Calculated properties

orthorhombic UWO5 in #17 by DFT (r2SCAN) => atomic volume 14.2 Å³ per atom
cubic ZrTiF6 in #225 by r²SCAN+U => atomic volume 17.6 Å³ per atom [expt.: volume = 17.29 Å³/atom (diffraction)]